First-principles data

Nb2AsP in Cm was studied in SevenNet-0 (machine-learned potential), where its average volume per atom equals 17.2 Å3/atom.

Cd3ZnS2Se2 in R-3m was studied in MACE-MPA-0 (machine-learned potential), where its average volume per atom equals 21.1 Å3/atom.

Pb3 S1 Te4 Zn2 in #160 (under an applied pressure of 1.5 GPa) was studied in optPBE-vdW, where its average volume per atom equals 29.5 Å3/atom.

Co3Pd5 in P4/mmm was studied in DFT (LDA), where its average volume per atom equals 12.8 Å3/atom.

Rh5CoAl6 in Cmmm was studied in DFT-r2SCAN, where its average volume per atom equals 12.9 Å3/atom.

Se3 Sn2 Te1 in #156 was studied in rev-vdW-DF2, where its average volume per atom equals 27.4 Å3/atom.

C4O2Se4 in P21/c was studied in r2SCAN+D3(BJ), where its average volume per atom equals 19.0 Å3/atom.

Cd2 K2 Sr1 Te4 in #12 was studied in PET-OMat-S (machine-learned potential), where its average volume per atom equals 37.7 Å3/atom.

Within rVV10, Sr2InBi5 in Cmmm is found to have an average volume per atom of 32.8 Å3/atom.

Within MACE-MPA-0 (machine-learned potential), CaPtO3 in P6322 is found to have an average volume per atom of 14.0 Å3/atom. Measurements on CaPtO3 (Cmcm) find a volume of 11.40 Å³/atom (diffraction).

Sn1 Sr2 in #62 was studied in DFT-r2SCAN, where its average volume per atom equals 38.3 Å3/atom. Experimentally, it has a volume of 37.94 Å³/atom (diffraction).

MgV2P2O10 in C2/m (+1% uniaxial strain along [010]) was studied in DFT-r2SCAN, where its average volume per atom equals 11.7 Å3/atom.

Within DFT-r2SCAN, Cu2InAlSe4 in Aem2 is found to have an average volume per atom of 23.1 Å3/atom.

Fe4 Ir1 in #87 ((100) biaxial strain, ε = -2.4%) was studied in DFT-PBEsol, where its average volume per atom equals 11.5 Å3/atom.

O3 Te1 in #114 was studied in r2SCAN+D3(BJ), where its average volume per atom equals 11.9 Å3/atom. In the lab, O3 Te1 (R-3c) shows a volume of 11.27 Å³/atom (diffraction).

Within DFT-PBEsol, As1 Bi1 Rh2 S2 in #4 is found to have an average volume per atom of 17.6 Å3/atom.

Within DFT-r2SCAN, In2 Mg3 Si3 in #71 is found to have an average volume per atom of 19.8 Å3/atom.

In2GaAl2BAs6 in P1 (Cm order with 50% unlike pairs) was studied in PET-OMAD-S+D3(BJ) (machine-learned potential), where its average volume per atom equals 22.0 Å3/atom.

Within DFT-r2SCAN, Zr3In2 in R-3m is found to have an average volume per atom of 22.5 Å3/atom.

Ga7AlTe8 in P3m1 was studied in HSE06+D3(BJ), where its average volume per atom equals 28.8 Å3/atom.

Within DFT-r2SCAN, ZrMoN2 in R-3m is found to have an average volume per atom of 11.1 Å3/atom.

Ag2 Fe4 Pt3 in #12 was studied in DFT-PBEsol, where its average volume per atom equals 13.9 Å3/atom.

Mo1 N4 Ta2 W1 in #156 (under an applied pressure of 2 GPa) was studied in r2SCAN-L, where its average volume per atom equals 10.5 Å3/atom.

Within DFT-HSE06, MgTe in P42/mnm (+0.5% uniaxial strain along [100]) is found to have an average volume per atom of 35.2 Å3/atom. In the lab, unstrained MgTe (P63mc) shows a volume of 32.42 Å³/atom (diffraction).